DFT results

Be₃Ca₂F₁₂O₄SSr₂ [P-4, no. 81]; r2SCAN+rVV10; volume per atom 12 Å³ per atom
C₆Hf₇Ta₂Te₃ [P6₃/mcm, no. 193]; r²SCAN; volume per atom 15 Å³ per atom
Al₂BaHfOs₃PtZr [Pmmn, no. 59]; r²SCAN; volume per atom 20 Å³ per atom
NaS₂₄Sc₁₂Zr₉ [P-62m, no. 189]; r2SCAN+rVV10; volume per atom 19 Å³ per atom
Al₈CdGa₈Mg₆MnO₃₂ [P1, no. 1]; r²SCAN; volume per atom 10 Å³ per atom
B₅Gd₂ [P2₁/c, no. 14]; r²SCAN; volume per atom 13 Å³ per atom [lab value: volume 12.79 Å³/atom (diffraction)]
CsAgZrS3 [Cmcm]; r²SCAN; volume per atom 26 Å³ per atom
K2Au3Si4O8 [Pmmm]; r²SCAN; volume per atom 19 Å³ per atom